DFT-PBEsol gives As1 Cr4 Li1 O8 (I-4m2, No. 119) (-1% biaxial strain parallel to (001)) a lattice constant c of 8.281 Å, a density of 4.800 g/cm³, a mean distance to the nearest neighbour of 1.972 Å, a shortest distance from Li to its first shell of neighbours of 1.972 Å, a longest distance from Li to its first shell of neighbours of 1.972 Å and a strain normal to the (001) plane of 1.368 %.

DFT-PBE gives N2 Ta1 V1 (P-6m2, No. 187) (-2.4% biaxial strain parallel to (10-10)) a lattice constant c of 5.412 Å, a density of 11.31 g/cm³, a mean distance to the nearest neighbour of 2.099 Å, a shortest distance from Ta to its first shell of neighbours of 2.175 Å, a longest distance from Ta to its first shell of neighbours of 2.197 Å and a strain normal to the (10-10) plane of 1.295 %.

DFT-PBEsol predicts that Li3 Pd1 (I4/mmm, No. 139) (remark: doubtful) has a lattice constant c of 6.979 Å.

DFT-PBEsol gives Co1 Fe1 Mn1 (I4mm, No. 107) (remark: doubtful) a lattice constant c of 8.534 Å.

DFT-PBEsol predicts that alpha-V2O5 (Pmmn, No. 59) (remark: doubtful) has a lattice constant c of 4.265 Å. In experiments on it, a = 11.51, c = 4.37 Å (single crystal, on the paper's own axes).

DFT-PBEsol predicts that Be2TaVC2 (P-6m2) (-0.75% biaxial strain in the (10-10) plane) has a lattice constant c of 6.215 Å, a density of 8.952 g/cm³, a mean distance to the nearest neighbour of 1.956 Å, a shortest distance from V to its first shell of neighbours of 2.275 Å, a longest distance from V to its first shell of neighbours of 2.371 Å and a strain normal to the (10-10) plane of 0.497 %.

DFT-PBE gives Mg1 O2 Zn1 (P-4m2, No. 115) (+2.4% biaxial strain parallel to (100)) a lattice constant c of 4.660 Å, a density of 3.997 g/cm³, a mean distance to the nearest neighbour of 2.008 Å, a shortest distance from Zn to its first shell of neighbours of 2.025 Å, a longest distance from Zn to its first shell of neighbours of 2.037 Å and a strain normal to the (100) plane of -1.781 %.

DFT-PBEsol predicts that beta-Si3N4 (+2% biaxial strain parallel to (10-10)) has a lattice constant c of 2.969 Å, a density of 3.099 g/cm³, a mean distance to the nearest neighbour of 1.745 Å, a shortest distance from N to its first shell of neighbours of 1.737 Å, a longest distance from N to its first shell of neighbours of 1.765 Å and a strain normal to the (10-10) plane of -1.488 %. As measured, unstrained Si3N4 (hexagonal, P63/m) has a = 7.608, c = 2.911 Å (298 K, hexagonal form with the shorter c axis). As measured, unstrained Si3N4 (β, P63/m) has a density of 3.1 g/cm³ (ceramic, hot-pressed).

rVV10 predicts that CoBN2 (P-6m2) (remark: doubtful) has a lattice constant c of 6.504 Å.

DFT-PBEsol predicts that Fe2Co6NiSi3 (I4/mmm) (+1% uniaxial strain along [100]) has a lattice constant c of 16.30 Å, a density of 7.963 g/cm³, a mean distance to the nearest neighbour of 2.376 Å, a shortest distance from Co to its first shell of neighbours of 2.358 Å, a longest distance from Co to its first shell of neighbours of 2.790 Å and a mean transverse strain of -0.352 %.

DFT-PBE gives As1 Ca4 K1 O3 (P-6m2, No. 187) (-1% biaxial strain parallel to (10-10)) a lattice constant c of 4.576 Å, a density of 2.457 g/cm³, a mean distance to the nearest neighbour of 2.378 Å, a shortest distance from As to its first shell of neighbours of 3.021 Å, a longest distance from As to its first shell of neighbours of 3.022 Å and a strain normal to the (10-10) plane of 0.748 %.

DFT-PBEsol gives Ni1 Si2 Ti1 (P4/mmm, No. 123) (-0.75% biaxial strain parallel to (010)) a lattice constant c of 3.468 Å, a density of 5.458 g/cm³, a mean distance to the nearest neighbour of 2.555 Å, a shortest distance from Ni to its first shell of neighbours of 2.555 Å and a longest distance from Ni to its first shell of neighbours of 2.672 Å.

DFT-PBEsol gives Cd1 S2 Zn1 (P63mc, No. 186) (-2% biaxial strain parallel to (10-10)) a lattice constant c of 12.80 Å, a density of 4.670 g/cm³, a mean distance to the nearest neighbour of 2.355 Å, a shortest distance from S to its first shell of neighbours of 2.296 Å, a longest distance from S to its first shell of neighbours of 2.489 Å and a strain normal to the (10-10) plane of 2.109 %.

DFT-PBEsol gives PtCoO2 delafossite (+0.75% biaxial strain parallel to (11-20)) a lattice constant c of 17.84 Å, a density of 11.69 g/cm³, a mean distance to the nearest neighbour of 1.917 Å, a shortest distance from Pt to its first shell of neighbours of 1.999 Å, a longest distance from Pt to its first shell of neighbours of 1.999 Å and a strain normal to the (11-20) plane of -0.617 %. In the lab, unstrained PtCoO2 (delafossite, R-3m) shows a = 2.82, c = 17.8 Å.

PBE+D3(BJ) gives H2 P1 Rb5 (P4/mmm, No. 123) (remark: doubtful) a lattice constant c of 9.405 Å.

DFT-PBE gives Al2 C4 Ta3 Ti3 (P3m1, No. 156) (-1% biaxial strain parallel to (10-10)) a lattice constant c of 18.59 Å, a density of 8.509 g/cm³, a mean distance to the nearest neighbour of 2.255 Å, a shortest distance from C to its first shell of neighbours of 2.076 Å, a longest distance from C to its first shell of neighbours of 2.219 Å and a strain normal to the (10-10) plane of 0.600 %.

DFT-PBEsol predicts that As1 Ga6 P5 (P-4m2, No. 115) (uniaxial strain ε = +1% along [100]) has a lattice constant c of 16.34 Å, a density of 4.355 g/cm³, a mean distance to the nearest neighbour of 2.366 Å, a shortest distance from As to its first shell of neighbours of 2.421 Å, a longest distance from As to its first shell of neighbours of 2.427 Å and a mean transverse strain of -0.230 %.

DFT-PBE gives BaRhAgAs2 (I-4m2) (+3% biaxial strain in the (001) plane) (remark: doubtful) a lattice constant c of 11.06 Å.

DFT-PBEsol gives Al1 Ga1 (R-3m, No. 166) (-3% biaxial strain parallel to (0001)) (remark: doubtful: the k-mesh, or the interpolation on it, may be too coarse) a lattice constant c of 14.36 Å, a density of 4.773 g/cm³, a mean distance to the nearest neighbour of 2.849 Å, a shortest distance from Al to its first shell of neighbours of 2.849 Å, a longest distance from Al to its first shell of neighbours of 2.904 Å and a strain normal to the (0001) plane of 5.509 %.

DFT (r2SCAN) gives Sr2TiRuO6 (P4/mmm) (-1.2% biaxial strain in the (100) plane) a lattice constant c of 7.773 Å, a density of 5.867 g/cm³, a mean distance to the nearest neighbour of 2.096 Å, a shortest distance from Ru to its first shell of neighbours of 1.938 Å, a longest distance from Ru to its first shell of neighbours of 1.974 Å and a strain normal to the (100) plane of 0.665 %.

DFT-PBEsol predicts that C2 Nb1 Ta1 (P-6m2, No. 187) (+0.75% biaxial strain parallel to (10-10)) has a lattice constant c of 5.753 Å, a density of 10.81 g/cm³, a mean distance to the nearest neighbour of 2.259 Å, a shortest distance from C to its first shell of neighbours of 2.258 Å, a longest distance from C to its first shell of neighbours of 2.269 Å and a strain normal to the (10-10) plane of -0.450 %.

DFT-PBEsol predicts that As1 Ga1 In2 P2 (P3m1, No. 156) (+2% biaxial strain parallel to (10-10)) has a lattice constant c of 10.31 Å, a density of 4.801 g/cm³, a mean distance to the nearest neighbour of 2.506 Å, a shortest distance from As to its first shell of neighbours of 2.478 Å, a longest distance from As to its first shell of neighbours of 2.593 Å and a strain normal to the (10-10) plane of -1.442 %.

DFT-PBEsol gives NaCrSe2 (R-3m) (+1.5% uniaxial strain along [1-100]) a lattice constant c of 20.12 Å, a density of 4.765 g/cm³, a mean distance to the nearest neighbour of 2.637 Å, a shortest distance from Cr to its first shell of neighbours of 2.531 Å, a longest distance from Cr to its first shell of neighbours of 2.545 Å and a mean transverse strain of -0.403 %. As measured, unstrained NaCrSe2 (R-3m) has a = 3.732, c = 20.237 Å (4 K, diffraction).

DFT-PBE gives CaCdF4 (P4/mmm) (-0.8% biaxial strain in the (100) plane) a lattice constant c of 5.450 Å, a density of 4.609 g/cm³, a mean distance to the nearest neighbour of 2.363 Å, a shortest distance from F to its first shell of neighbours of 2.363 Å, a longest distance from F to its first shell of neighbours of 2.384 Å and a strain normal to the (100) plane of 0.837 %.

r2SCAN+D3(BJ) predicts that H1 Si1 (P-3m1, No. 164) (-2% biaxial strain parallel to (0001)) (remark: doubtful) has a lattice constant c of 5.032 Å and a strain normal to the (0001) plane of 1.814 %. Experiment gives unstrained H1 Si1 (P-3m1) a = 3.83, c = 5.4 Å (diffraction).

DFT-PBE predicts that Al1 As1 Br1 Cu1 (I212121, No. 24) (-0.8% biaxial strain parallel to (001)) (remark: doubtful) has a lattice constant c of 11.52 Å and a strain normal to the (001) plane of 0.652 %.

DFT-PBE predicts that I6 Li1 Na1 O16 (P-4, No. 81) (-0.8% biaxial strain parallel to (100)) has a lattice constant c of 5.981 Å.

DFT-PBEsol gives Cs1 O7 Pb2 Rb1 Sn2 (P3, No. 143) (uniaxial strain ε = +1% along [1-100]) (remark: doubtful: the cells may differ in a second way, such as a distortion that only some of them made, so their differences needn't come from the stated change) a lattice constant c of 8.617 Å, a density of 5.701 g/cm³, a mean distance to the nearest neighbour of 2.153 Å, a shortest distance from Sn to its first shell of neighbours of 1.952 Å, a longest distance from Sn to its first shell of neighbours of 1.977 Å and a mean transverse strain of -0.623 %.

DFT-PBEsol gives Pb2 Se2 Sn1 Te1 (I4mm, No. 107) (uniaxial strain ε = -2.25% along [100]) a lattice constant c of 18.55 Å, a density of 7.730 g/cm³, a mean distance to the nearest neighbour of 2.997 Å, a shortest distance from Se to its first shell of neighbours of 2.949 Å, a longest distance from Se to its first shell of neighbours of 3.192 Å and a mean transverse strain of 0.749 %.

DFT-PBEsol gives Ge4 Ni3 Pt1 (P4/mmm, No. 123) (pressurized to 5 GPa) (remark: doubtful) a lattice constant c of 12.02 Å.

DFT-PBE predicts that Al3 As5 Ga3 Sb1 (P3m1, No. 156) (+1.5% biaxial strain parallel to (10-10)) has a lattice constant c of 20.50 Å, a density of 4.309 g/cm³, a mean distance to the nearest neighbour of 2.520 Å, a shortest distance from Ga to its first shell of neighbours of 2.517 Å, a longest distance from Ga to its first shell of neighbours of 2.709 Å and a strain normal to the (10-10) plane of -0.876 %.

DFT-PBE gives Mo1 S6 W1 (P4mm, No. 99) (remark: doubtful) a lattice constant c of 6.525 Å.